Simulation summary

- L12 NbRu3 [Pm-3m], (111) surface, 4.5 Å film: DFT (PBE) electronic density of states near the Fermi level (within about 0.2 eV) 1.270 states/eV per atom
- CsCl-type HfCo, Sc substituting for Hf, 1 in every 16 substituted: DFT (PBEsol) (remark: not the ground state; doubtful) net magnetic moment of the simulation cell (spin only) 6.44 μB, largest on-site spin moment 0.483 μB
- wulfenite (PbMoO4), (001) surface, film thickness 6.0 Å: DFT (PBEsol) EA 4.07 eV
- wurtzite CdSe [P63mc], (10-10) surface, 11.2 Å film: DFT (PBEsol) EA 4.54 eV; vs lab value: CdSe (wurtzite, P63mc): electron affinity 4.95 eV (300 K)
- In4Al3GaAs4Sb4 [R3m]: DFT (PBE) D_calc 4.856 g cm⁻³, average nearest-neighbor distance 2.585 angstrom, cell parameter a 8.784 angstrom, unit-cell parameter c 21.44 angstrom, average distance d_avg from Ga to the 4 nearest atoms 2.640 angstrom, average distance d_avg from Al to the 4 nearest atoms 2.639 angstrom
- CdZn2O3 [Cm], neutral Cd-on-Zn antisite (site 2 of 4), 36-atom cell, from the pure elements: PET-OMat-S (machine-learned potential) E_form 0.97 eV
- NiGe, thin film exposing the (001) face, around 12 Å in thickness: DFT (r2SCAN) work function φ 4.54 eV
- Ti4Al2CN [P-3m1], (10-10) surface, 13.0 Å film: DFT (PBEsol) surface energy γ 2.82 J/m²
- Sc5GaN6 [C2/m], Sn substituting for Sc (site 1 of 3), 1 in every 10 substituted: DFT (PBEsol) ΔE_sub 5.08 eV
- Mg3Se2S [Cmc21]: DFT (PBEsol) average distance d_avg from S to the 4 nearest atoms 2.451 angstrom
- Al8P4Sb3As [R3m]: SevenNet-l3i5 (machine-learned potential) C44 27.23 GPa, highest zone-center phonon frequency of the computed cell 375.0 cm-1, Al2PAs–Al2PSb mixing energy (R3m endmembers as reference) 11.46 meV/atom
- BiSbTe3 [P21/m], sheet, 1 layer: DFT-LDA EA 4.59 eV
- LuScPt2Bi2 [R3m]: DFT (r2SCAN) (remark: doubtful: it includes the strain energy of another functional's geometry) formation energy per atom -1.08 eV atom⁻¹
- CoNiGeSi [Pmm2]: DFT (PBEsol) electronic density of states near the Fermi level (within about 0.2 eV) 0.535 states/eV per atom, mean Fermi velocity ⟨v_F⟩ 3.172 10⁵ m/s
- TiBr2Cl2 [P2]: vdW-DF-cx formation energy per atom -1.75 eV atom⁻¹
- SnPbPt2S3Se5, 2D slab: DFT (PBE) average nearest-neighbor distance 2.523 angstrom, vertical distance between the top and bottom atoms 3.384 angstrom, cell parameter a 3.778 angstrom, lattice constant b 13.05 angstrom, average distance d_avg from Sn to the 6 nearest atoms 2.695 angstrom, average distance d_avg from Pb to the 6 nearest atoms 2.772 angstrom
- LiCo2GaO4 [C2/m], (010) surface, film thickness 4.2 Å: DFT (PBEsol) electronic density of states near the Fermi level (within about 0.2 eV) 1.453 states/eV per atom
- AlB2-type CrB2: DFT (r2SCAN) electronic density of states near the Fermi level (within about 0.4 eV) 0.474 states/eV per atom, largest on-site spin moment 2.073 μB; vs lab value: ordered moment 0.5 μB (for Cr, in a cycloidal order, by neutron scattering, on a very thin sample)
- Hf2TiMoC4 [C2/m], (010) surface, film thickness 6.3 Å: DFT (PBEsol) surface energy γ 3.42 J/m²
- w-BN [P63mc], (10-10) surface, film thickness 6.6 Å: optB88-vdW ionization potential 5.94 eV
- NaCl-type InP: DFT (PBEsol) electronic density of states near the Fermi level (within about 0.2 eV) 0.525 states/eV per atom, mean Fermi velocity ⟨v_F⟩ 7.464 10⁵ m/s
- Cd3ZnSe4 [Cm], (010) surface, 8.4 Å film: rSCAN EA 4.07 eV
- SnGeS4 [I41/a], sheet, 2 layers: PBE+D3(BJ) (remark: doubtful) harmonic mean of the directional hole effective masses 0.780 m₀
- VW2 [Fmmm], (001) surface, film thickness 6.5 Å: DFT (PBEsol) surface energy γ 3.44 J/m²
- ordered Si0.5Sn0.25Ge0.25 [P-4m2], neutral Ge monovacancy, relative to the pure elements, supercell of 32 atoms: MACE-MPA-0 (machine-learned potential) E_form 2.36 eV
- fcc Al: DFT (PBE) mean atomic volume 16.4 Å3/atom; vs lab value: volume 16.41 Å³/atom (diffraction)
- TiTaC2 [P2/m]: SCAN (remark: doubtful: it includes the strain energy of another functional's geometry) formation energy per atom -0.89 eV atom⁻¹
- ordered Mg0.5Zn0.5SnO3 [R3], neutral O monovacancy (site 1 of 2), relative to the pure elements, supercell of 40 atoms: MACE-MPA-0+D3(BJ) (machine-learned potential) E_form 4.49 eV
- ordered SnS1.25Se0.75 [Pm], 2D slab, 1-layer: PBE+D3(BJ) average nearest-neighbor distance 2.614 angstrom, vertical distance between the top and bottom atoms 3.405 angstrom, cell parameter a 3.723 angstrom, lattice constant b 12.85 angstrom
- TaW3Si8 [Fmmm]: DFT (PBE) electronic density of states near the Fermi level (within about 0.4 eV) 0.231 states/eV per atom
- NaCuAs [P63/mmc], neutral Cu-on-Na antisite, relative to the pure elements, supercell of 24 atoms: PET-MAD-S 1.6 (machine-learned potential) E_form 2.03 eV
- Si5GeN8 [Pm]: DFT (r2SCAN) calculated widest gap in the density of states around E_F 4.519 eV, calculated HOMO-LUMO gap 4.519 eV